{"formula": "ZrMoN", "sg": "P4/nmm, no. 129", "case": "8 GPa", "xc": "optB88-vdW", "D(E) averaged from about 0.2 eV below to about 0.2 eV above EF [states/eV per atom]": 0.419}
{"formula": "IrCuSn4", "sg": "P4/mmm", "xc": "r²SCAN", "D(E) averaged from about 0.2 eV below to about 0.2 eV above EF [states/eV per atom]": 0.337, "Drude ħω_p (rms average over x, y and z) [eV]": 5.201, "free-carrier plasma energy in the ab plane [eV]": 4.857, "direction-averaged ρλ [10⁻¹⁶ Ω m²]": 16.06, "(ρλ)_ab [10⁻¹⁶ Ω m²]": 18.54, "bulk resistivity × MFP, c direction [10⁻¹⁶ Ω m²]": 12.67}
{"formula": "ordered Ta2.5Nb0.5C2", "sg": "P4/m, no. 83", "xc": "r2SCAN+SOC", "D(E) averaged from about 0.2 eV below to about 0.2 eV above EF [states/eV per atom]": 0.389}
{"formula": "MgMnSi", "sg": "P4/nmm", "xc": "HSEsol", "remark": "not the ground state", "D(E) averaged from about 0.2 eV below to about 0.2 eV above EF [states/eV per atom]": 0.302, "degree of spin polarisation around EF [%]": 5.50, "largest local magnetic moment (spin contribution) [Bohr magnetons]": 3.476}
{"formula": "GeSi6C", "sg": "P3m1, no. 156", "case": "ε_biax = +1.5% in the (0001) plane", "xc": "GGA-PBEsol", "D(E) averaged from about 0.2 eV below to about 0.2 eV above EF [states/eV per atom]": 0.105, "strain energy [meV/atom]": 5.059, "average in-plane stress (tensile positive) [GPa]": 2.976}
{"formula": "rhombohedral LaFeO3", "case": "2.5 GPa", "xc": "mBEEF", "D(E) averaged from about 0.2 eV below to about 0.2 eV above EF [states/eV per atom]": 0.195, "degree of spin polarisation around EF [%]": -18.07, "largest local magnetic moment (spin contribution) [Bohr magnetons]": 4.130, "experiment": "LaFeO3 (orthorhombic perovskite, Pnma) at ambient pressure: ordered moment = 4.6 μB (for Fe)"}
{"formula": "ZrTiCSe", "sg": "P-6m2", "xc": "HISS", "D(E) averaged from about 0.2 eV below to about 0.2 eV above EF [states/eV per atom]": 0.199}
{"formula": "CuGeAsTe", "sg": "R3m", "xc": "r2SCAN+rVV10", "D(E) averaged from about 0.2 eV below to about 0.2 eV above EF [states/eV per atom]": 0.262, "mean Fermi speed [10⁵ m/s]": 4.503}
{"formula": "B19 TiPd", "sg": "Pmma", "case": "+3.38% shear strain between [001] and [100]", "xc": "GGA-PBEsol", "D(E) averaged from about 0.2 eV below to about 0.2 eV above EF [states/eV per atom]": 1.170, "mean Fermi speed [10⁵ m/s]": 2.963, "strain energy [meV/atom]": 1.852, "tangential stress [GPa]": 1.279}
{"formula": "Ba3SnO", "sg": "Pm-3m, no. 221", "case": "keeping the Sr3SnO lattice", "xc": "r2SCAN+rVV10", "D(E) averaged from about 0.2 eV below to about 0.2 eV above EF [states/eV per atom]": 0.113}
{"formula": "TaWZr2C4", "sg": "P2/m, no. 10", "xc": "GGA-PBEsol", "D(E) averaged from about 0.2 eV below to about 0.2 eV above EF [states/eV per atom]": 0.299, "polycrystalline shear modulus in the Voigt-Reuss-Hill approximation [GPa]": 210.3, "VRH-averaged elastic modulus E [GPa]": 511.7, "Voigt-Reuss-Hill Poisson ratio ν_VRH": 0.216, "longitudinal wave velocity of the polycrystalline aggregate [km/s]": 7.352, "aggregate shear-wave velocity VS [km/s]": 4.423}
{"formula": "CaHg2", "sg": "Imma, no. 74", "xc": "HSE", "remark": "doubtful", "D(E) averaged from about 0.2 eV below to about 0.2 eV above EF [states/eV per atom]": 0.401}
{"formula": "Ti3Ge", "sg": "Pm-3m, no. 221", "xc": "GGA-PBEsol", "D(E) averaged from about 0.2 eV below to about 0.2 eV above EF [states/eV per atom]": 1.290, "mean Fermi speed [10⁵ m/s]": 2.391, "polycrystalline shear modulus in the Voigt-Reuss-Hill approximation [GPa]": 46.96, "VRH-averaged elastic modulus E [GPa]": 126.2, "C11 [GPa]": 154.8, "C12 [GPa]": 124.6}
{"formula": "Heusler ScPt2In", "xc": "HISS", "D(E) averaged from about 0.2 eV below to about 0.2 eV above EF [states/eV per atom]": 0.315, "mean Fermi speed [10⁵ m/s]": 10.23}
{"formula": "TiIrCoAl", "sg": "F-43m, no. 216", "case": "keeping the HfIrCoAl lattice", "xc": "DFT-LDA", "D(E) averaged from about 0.2 eV below to about 0.2 eV above EF [states/eV per atom]": 0.605, "mean Fermi speed [10⁵ m/s]": 2.675, "degree of spin polarisation around EF [%]": 22.07}
{"formula": "La2CoGa", "sg": "R3m, no. 160", "xc": "GGA-PBEsol", "remark": "doubtful: the average over energy may be far from the value at the Fermi level itself, and can even change the other way", "D(E) averaged from about 0.2 eV below to about 0.2 eV above EF [states/eV per atom]": 0.748}
{"formula": "B2 VRu", "case": "ε_biax = +1.5% in the (110) plane", "xc": "TM", "D(E) averaged from about 0.2 eV below to about 0.2 eV above EF [states/eV per atom]": 1.653, "mean Fermi speed [10⁵ m/s]": 2.909, "strain energy [meV/atom]": 9.002, "average in-plane stress (tensile positive) [GPa]": 5.605}
{"formula": "CaZnLaAg", "sg": "P4mm, no. 99", "xc": "WC", "D(E) averaged from about 0.2 eV below to about 0.2 eV above EF [states/eV per atom]": 0.824}
{"formula": "Ni2CuGa", "sg": "I4/mmm", "xc": "HSE", "D(E) averaged from about 0.2 eV below to about 0.2 eV above EF [states/eV per atom]": 0.221, "mean Fermi speed [10⁵ m/s]": 10.16}
{"formula": "Sc3IrGa2Al3", "sg": "P-62m", "xc": "HSE", "D(E) averaged from about 0.2 eV below to about 0.2 eV above EF [states/eV per atom]": 0.273}
{"formula": "Si2CGe", "sg": "P63mc, no. 186", "xc": "N12", "D(E) averaged from about 0.2 eV below to about 0.2 eV above EF [states/eV per atom]": 0.224}
{"formula": "Fe2P-type Pd2Si", "xc": "PBEsol+SOC", "D(E) averaged from about 0.2 eV below to about 0.2 eV above EF [states/eV per atom]": 0.214}
{"formula": "IrCuGa4", "sg": "I422, no. 97", "xc": "MS-PBEl", "D(E) averaged from about 0.2 eV below to about 0.2 eV above EF [states/eV per atom]": 0.420}
{"formula": "MoWSi4", "sg": "Cmmm", "xc": "GGA-PBEsol", "D(E) averaged from about 0.2 eV below to about 0.2 eV above EF [states/eV per atom]": 0.084, "polycrystalline shear modulus in the Voigt-Reuss-Hill approximation [GPa]": 195.6, "VRH-averaged elastic modulus E [GPa]": 455.6, "Voigt-Reuss-Hill Poisson ratio ν_VRH": 0.164, "longitudinal wave velocity of the polycrystalline aggregate [km/s]": 7.731, "aggregate shear-wave velocity VS [km/s]": 4.899}
{"formula": "Sc2Si", "sg": "P-3m1, no. 164", "xc": "rVV10", "D(E) averaged from about 0.2 eV below to about 0.2 eV above EF [states/eV per atom]": 1.391, "mean Fermi speed [10⁵ m/s]": 1.873}
{"formula": "W2RuN", "sg": "P-6m2", "xc": "HSEsol", "D(E) averaged from about 0.2 eV below to about 0.2 eV above EF [states/eV per atom]": 0.382, "mean Fermi speed [10⁵ m/s]": 5.248}
{"formula": "YCu2Si", "sg": "P63/mmc, no. 194", "xc": "r2SCAN+SOC", "D(E) averaged from about 0.2 eV below to about 0.2 eV above EF [states/eV per atom]": 0.482}
{"formula": "In4NP2As", "sg": "R3m, no. 160", "case": "6 GPa", "xc": "DFT-LDA", "D(E) averaged from about 0.2 eV below to about 0.2 eV above EF [states/eV per atom]": 0.082}
{"formula": "WRu2Zn", "sg": "Fm-3m", "case": "at 7.5 GPa", "xc": "WC", "D(E) averaged from about 0.2 eV below to about 0.2 eV above EF [states/eV per atom]": 0.154, "mean Fermi speed [10⁵ m/s]": 5.275}
{"formula": "SrCuGa", "sg": "P63/mmc, no. 194", "xc": "DFT-LDA", "D(E) averaged from about 0.2 eV below to about 0.2 eV above EF [states/eV per atom]": 0.790}
{"formula": "anti-CdI2-type Ti2O", "sg": "P-3m1", "case": "-2% uniaxial strain along [1-100]", "xc": "HSE", "D(E) averaged from about 0.2 eV below to about 0.2 eV above EF [states/eV per atom]": 0.246, "mean Fermi speed [10⁵ m/s]": 5.345, "strain energy [meV/atom]": 4.443, "stress along the uniaxial loading direction (positive for tension) [GPa]": -6.269}
{"formula": "Ti2VMoN2", "sg": "Imm2, no. 44", "xc": "DFT-LDA", "D(E) averaged from about 0.2 eV below to about 0.2 eV above EF [states/eV per atom]": 0.735}